Sc2MnAl3 in R-3m, no. 166 by DFT-r2SCAN => bulk modulus 90 GPa
Cs3KCd2F9 in P-3m1, no. 164 by DFT-r2SCAN => bulk modulus 44 GPa
Y3AsP2 in I4/mmm by DFT-r2SCAN => bulk modulus 87 GPa
YHfAu4 in P4/mmm by DFT-r2SCAN => bulk modulus 139 GPa
TlCoCl3 in Pbca, no. 61 by r2SCAN+U => bulk modulus 22 GPa
Hf2MoAg in P4/mmm, no. 123 by DFT-r2SCAN => bulk modulus 136 GPa
Ca2MnIr4Ge3 in P-4m2, no. 115 by DFT-r2SCAN => bulk modulus 145 GPa
La2AuGa in Amm2 by DFT-r2SCAN => bulk modulus 57 GPa
YCo9Si2 in I41/amd, no. 141 by DFT-r2SCAN => bulk modulus 164 GPa
LaNi4Pd in Cmmm, no. 65 by DFT-r2SCAN => bulk modulus 144 GPa
MnNiIrGa in I-4m2, no. 119 by DFT-r2SCAN => bulk modulus 200 GPa
Y3RuI3 in P21/m, no. 11 by r2SCAN+rVV10 => bulk modulus 31 GPa
CaLa2SnO6 in R-3, no. 148 by DFT-r2SCAN => bulk modulus 111 GPa
AuAs2 in C2/c, no. 15 by DFT-r2SCAN => bulk modulus 70 GPa
CuAl in Cmcm, no. 63 by DFT-r2SCAN => bulk modulus 128 GPa
Zr2V4Al3N3 in C2/c by DFT-r2SCAN => bulk modulus 161 GPa
ZrRuAl5 in P4/mmm, no. 123 by DFT-r2SCAN => bulk modulus 121 GPa
YSn in Cmcm, no. 63 by DFT-r2SCAN => bulk modulus 70 GPa
Y2IrO6 in P42/mnm, no. 136 by DFT-r2SCAN => bulk modulus 169 GPa
SrRhIrGa2 in P4/nmm, no. 129 by DFT-r2SCAN => bulk modulus 116 GPa
YCu9In2 in R-3m, no. 166 by DFT-r2SCAN => bulk modulus 122 GPa
Sr4AgSn3 in Pmm2, no. 25 by DFT-r2SCAN => bulk modulus 33 GPa
Pd5S2 in C2/c by DFT-r2SCAN => bulk modulus 133 GPa
SrLaGa4 in Immm, no. 71 by DFT-r2SCAN => bulk modulus 60 GPa
chenite Pb4Cu(SO4)2(OH)6 by DFT-r2SCAN => bulk modulus 44 GPa
Ba3NiON2 in P4/mmm by DFT-r2SCAN => bulk modulus 68 GPa
IrPd2Al4 in Cmmm by DFT-r2SCAN => bulk modulus 164 GPa
BiS2 in P21, no. 4 by r2SCAN+rVV10 => bulk modulus 39 GPa; vs measured: BiS2 (monoclinic high-pressure phase, C2/m): bulk modulus = 35.5 GPa (powder XRD in diamond anvil cell)
SrSn3O4 in P-62c, no. 190 by DFT-r2SCAN => bulk modulus 44 GPa
La8CuSn2 in C2/m, no. 12 by DFT-r2SCAN => bulk modulus 35 GPa
YAg2ScSe4 in P2/m, no. 10 by DFT-r2SCAN => bulk modulus 64 GPa
Pt3Al5Si in C2/c, no. 15 by DFT-r2SCAN => bulk modulus 150 GPa